Q: What does r2SCAN+U give for orthorhombic CrFe<sub>2</sub>O<sub>4</sub> (space group Cmc2<sub>1</sub>, No. 36)?
A: The volume is 9.7 Å³/atom.

Q: What does GGA-PBE give for alpha-MnTe (space group P6<sub>3</sub>/mmc, No. 194)?
A: The volume is 23.5 Å³/atom.
As measured, MnTe (P63/mmc) has a volume of 25.20 Å³/atom (diffraction).

Q: What does r2SCAN+rVV10 give for orthorhombic ClO<sub>2</sub>F<sub>3</sub> (space group Imm2, No. 44)?
A: The volume is 15.4 Å³/atom.

Q: What does HSE06 give for rhombohedral TaCu<sub>3</sub>Se<sub>3</sub>S (space group R3m, No. 160)?
A: The volume is 23.2 Å³/atom.